Simulation summary

Compound  Symmetry  Case  Theory  Remark  Highest-frequency Γ mode without LO–TO splitting [cm-1]  experiment
Ge3Si  P-3m1  -  GFN1-xTB (tight binding)  without LO-TO splitting  322  -
YSc4N5  C2/m  -  PET-OMat-S (machine-learned potential)  without LO-TO splitting  601  -
C<sub>4</sub>Mg<sub>3</sub>Ru  #71  -  MACE-MPA-0 (machine-learned potential)  without LO-TO splitting  1040  -
B2 TiRu  Pm-3m  -  revPBE  without LO-TO splitting  219  -
S<sub>4</sub>SnTa  #187  -  rVV10  without LO-TO splitting  369  -
rock-salt ZrN  Fm-3m  -  RPBE  without LO-TO splitting  465  -
Al<sub>2</sub>NP  #160  -  MACE-MPA-0 (machine-learned potential)  without LO-TO splitting  638  -
cubic GaSb  -  biaxially strained by +2% in the (001) plane, cell otherwise fixed  DFT (PBEsol)  without LO-TO splitting  212  unstrained GaSb (zinc blende, F-43m): highest zone-centre phonon = 225.6 cm⁻¹ (Raman scattering)